First-principles data

Pt<sub>2</sub>Ba (Fd-3m, No. 227); DFT (LDA); volume: 20.1 Å³ per atom
Al<sub>2</sub>GaP<sub>2</sub>Sb (Imm2, No. 44); r2SCAN+rVV10; volume: 22.9 Å³ per atom
Ti2Sn (Cmmm); r2SCAN+rVV10; volume: 18.1 Å³ per atom [measured: Ti2Sn (P63/mmc): volume = 17.81 Å³/atom (diffraction)]
YCaS<sub>2</sub> (R-3m, No. 166); DFT (LDA); volume: 20.5 Å³ per atom
n = 3 Ruddlesden–Popper Ti<sub>3</sub>Sr<sub>4</sub>O<sub>10</sub>, (001) plane strained biaxially by -0.5%; DFT-r2SCAN; volume: 12.5 Å³ per atom
Zr5Li (P4/mmm); DFT-HSE06; volume: 22.5 Å³ per atom
PbFCl-type LaSeF; PET-MAD-S 1.6 (machine-learned potential); volume: 20.7 Å³ per atom
Sn<sub>2</sub>Cu (Fm-3m, No. 225); MACE-MPA-0 (machine-learned potential); volume: 23.4 Å³ per atom
Al<sub>2</sub>ZnZr (Cmmm, No. 65); rev-vdW-DF2; volume: 16.8 Å³ per atom
HfMn<sub>2</sub>GeN<sub>4</sub> (Cm, No. 8); DFT-r2SCAN (remark: not the ground state); volume: 14.9 Å³ per atom
TiAs (P-6m2, No. 187); HSE12s; volume: 17.2 Å³ per atom
LuSi<sub>2</sub> (I4<sub>1</sub>/amd, No. 141); MS0; volume: 18.0 Å³ per atom [measured: LuSi2 (P6/mmm): volume = 16.44 Å³/atom (diffraction)]
CdBeGeS3O (P1), under biaxial strain of -1% in the (010) plane; DFT-r2SCAN; volume: 18.5 Å³ per atom
wurtzite AlN (P63mc), -1.6% biaxial strain in the (11-20) plane; MEAM (force field); volume: 10.4 Å³ per atom [measured: unstrained AlN (P63mc): volume = 10.43 Å³/atom (diffraction)]
IrFe<sub>3</sub> (Pm-3n, No. 223); DFT-HSE06; volume: 13.3 Å³ per atom
Ge2Si (I41/amd), -1% biaxial strain in the (110) plane; Tersoff (force field); volume: 21.4 Å³ per atom